Crystal, Space group, Theory, Result, observed
B33 HfPt, -, HSE06, lattice constant a 3.342 Å; lattice constant b 10.368 Å; lattice constant c 4.305 Å, -
ZrSeS, P3m1, HSE06, lattice constant a 3.736 Å; lattice constant c 6.802 Å, -
B1 LuN, -, SCAN, lattice constant a 4.730 Å, a = 4.766 Å (rock-salt)
CsCl-type TmCd, -, HSEsol, lattice constant a 3.644 Å, a = 3.66 Å
Ce3Al, #194, AM05, lattice constant a 6.559 Å; lattice constant c 5.272 Å, "a = 7.04 Å (Ni3Sn type, low-temperature form)"
karrooite (MgTi2O5), Cmcm, LAK, lattice constant a 3.740 Å; lattice constant b 9.774 Å; lattice constant c 10.075 Å, "a = 3.745, b = 9.749, c = 9.991 Å (powder XRD, on the paper's own axes)"
pyrite-type RhSe2, #205, r²SCAN0, lattice constant a 6.040 Å, "a = 6.002 Å (pyrite, 66.7 at.% Se, X-ray powder diffraction)"
NaCl-type KH, -, r²SCAN+rVV10, lattice constant a 5.619 Å, a = 5.708 Å (fcc)
hexagonal Sc3In, -, optB86b-vdW, lattice constant a 6.351 Å; lattice constant c 5.170 Å, "a = 6.421, c = 5.183 Å (diffraction)"
Ba4Ga4SnSe12, P-421c, rev-vdW-DF2, lattice constant a 13.728 Å; lattice constant c 6.477 Å, "a = 13.607, c = 6.51 Å (153 K, diffraction)"
hematite (Fe2O3), -, optB86b-vdW, lattice constant a 4.970 Å; lattice constant c 13.730 Å, "a = 5.034, c = 13.749 Å (hematite (alpha))"
Rb2CuVS4, #70, r2SCAN, lattice constant a 5.422 Å; lattice constant b 13.441 Å; lattice constant c 23.616 Å, "a = 5.448, b = 13.31, c = 23.431 Å (293 K, diffraction, on the paper's own axes)"